First-principles data

## VCo3B2 in #191
r²SCAN+rVV10 results
volume: 9.3 Å³ per atom

## TiCoAgAl in #119
DFT (PBEsol) results
remark: doubtful: the cell is unstable against strain in DFT
elastic constant C11: 103.6 GPa
elastic constant C12: 221.4 GPa
elastic constant C13: 134.7 GPa
elastic constant C33: 178.6 GPa
elastic constant C44: 34.72 GPa

## ordered Sn0.5Ge0.5Te2 in #112
DFT (r2SCAN) results
remark: doubtful: it relaxed to a cell whose proportions differ from the given one's by over 8%
elastic constant C33: 26.51 GPa
elastic constant C44: 15.73 GPa
Poisson's ratio (Hill average): 0.310
longitudinal speed of sound in a polycrystal: 2.266 km/s
transverse speed of sound in a polycrystal: 1.188 km/s
elastic Debye temperature: 118.3 K

## elemental silicon (Si)
Tersoff (force field) results
shear modulus (Hill average): 51.68 GPa
Young's modulus (Hill average): 131.8 GPa
elastic constant C11: 142.5 GPa
elastic constant C12: 75.40 GPa
elastic constant C44: 69.02 GPa
Poisson's ratio (Hill average): 0.275
expt.: shear modulus 66.5 GPa, Young's modulus 160 GPa (roughly), C11 165 GPa (diamond, Brillouin scattering of the LA mode), C12 64 GPa (single crystal, 300 K), C44 79.6 GPa (cubic, single crystal, 298 K), Poisson's ratio 0.28 (cubic)